First-principles data

B$_6$Co$_2$F$_3$NO$_{12}$ (R3) by r2SCAN+U+rVV10 → enthalpy of formation -2.16 eV/atom
AuGeV$_2$ (P-1) by DFT-r2SCAN → enthalpy of formation -0.28 eV/atom
AlTiSe3 (Pm) by r2SCAN+rVV10 → enthalpy of formation -1.13 eV/atom
CuMnP (P-62m) by DFT-r2SCAN → enthalpy of formation -0.36 eV/atom
Nb$_2$O$_7$Zr (Ima2) by r2SCAN+rVV10 → enthalpy of formation -3.15 eV/atom
B$_4$MnTa$_2$ (Immm) by DFT-r2SCAN → enthalpy of formation -0.58 eV/atom
B$_3$BaC$_2$N (C2/c) by DFT-r2SCAN → enthalpy of formation -0.65 eV/atom
beryllium oxide (BeO) (Pnma) by DFT-r2SCAN → enthalpy of formation -2.91 eV/atom [experiment: BeO (P63mc): formation enthalpy = -611 kJ/mol (from combustion enthalpy of the element)]
AlNbTi$_2$ (Fm-3m) by DFT-r2SCAN → enthalpy of formation -0.25 eV/atom
Ge$_3$LaSc$_2$ (P2$_1$) by DFT-r2SCAN → enthalpy of formation -0.84 eV/atom
Ga$_2$O$_7$Ru (P1) by r2SCAN+rVV10 → enthalpy of formation -1.41 eV/atom
AsBF$_6$ (P1) by r2SCAN+rVV10 → enthalpy of formation -2.65 eV/atom
GeSr$_6$ (C2/m) by DFT-r2SCAN → enthalpy of formation -0.26 eV/atom
CsO$_{12}$Re$_4$ (Im-3m) by DFT-r2SCAN → enthalpy of formation -1.65 eV/atom
B$_2$Ge$_2$O$_7$ (Cm) by DFT-r2SCAN → enthalpy of formation -2.08 eV/atom
tausonite (strontium titanate) by DFT-r2SCAN → enthalpy of formation -3.45 eV/atom [experiment: formation enthalpy = -1671 kJ/mol, or -3.463 eV/atom (298 K, Kubaschewski's thermochemical tables)]